KMg2Cd2Bi3 in R-3m; DFT (PBEsol); C44 11.86 GPa; ν_VRH 0.284; polycrystalline longitudinal sound velocity 2.647 km s⁻¹; aggregate shear-wave velocity V_S 1.454 km s⁻¹; θ_D^el 152.3 K
Mg3NSb in Pm-3m, at 2 GPa; GLLB-SC; calculated band gap 2.1 eV; vs lab value: Mg3NSb (Pm-3m): smallest direct gap = 1.3 eV (film, 295 K, optical absorption onset)